We ran SevenNet-0 (machine-learned potential) on GdOH [P4/nmm] and found that its elastic constant C44 is 61.27 GPa, its isotropic Poisson ratio (VRH) is 0.304, its longitudinal acoustic velocity (polycrystalline average) is 5.097 km/s, its S-wave velocity of the polycrystalline material is 2.706 km/s and its Debye temperature from elastic constants is 397.8 K.

We ran DFT-HSE06 on Hf4N3 [I4/mmm] (on the lattice of Nb4N3) and found that its calculated band gap is 0.00 eV.

When CaZn7O8 [P3m1] (+1.5% biaxial strain in the (10-10) plane) is calculated with DFT-HSE06, the calculated band gap is 2.73 eV.

When SeS2 [C2] (+1% uniaxial strain along [010]) is calculated with BEEF-vdW (remark: doubtful: it relaxed to a cell whose proportions differ from the given one's by over 8%), the cell volume per atom is 32.3 Å3/atom.

We ran DFT-HSE06 on BaAg2SnS2Se2 [C2] (-1% biaxial strain in the (001) plane) and found that its calculated band gap is 1.14 eV.

We ran DFT-HSE06 on Cu2GeSTe2 [Imm2] (+3% uniaxial strain along [001]) and found that its cell volume per atom is 24.2 Å3/atom.

When Mg2SiSe4 [I-42m] is calculated with PBEsol+D3 (remark: doubtful: it relaxed to a cell whose proportions differ from the given one's by over 8%), the cell volume per atom is 25.5 Å3/atom.

We ran DFT-HSE06 on AgCNS [Pnnm] and found that its cell volume per atom is 22.1 Å3/atom. When AgCNS (Pnnm) is measured, the volume is 20.16 Å³/atom (diffraction).

We ran rigid-ion Morse (force field) on Al4GeO8 [C2/m] and found that its bulk modulus B_0 is 201 GPa.

We ran GW (G₀W₀@HSE06) on ZrAuIn [F-43m] (on the lattice of TiAuIn) and found that its calculated band gap is 0.76 eV.

When Nb4Rh4Sn3Sb [P-43m] is calculated with DFT (LDA), the cell volume per atom is 19.0 Å3/atom.

When Hf2Co [I4/mcm] is calculated with BEEF-vdW, the frequency of the lowest Γ-point optical mode (negative values denote imaginary frequencies) is 74.65 cm^-1.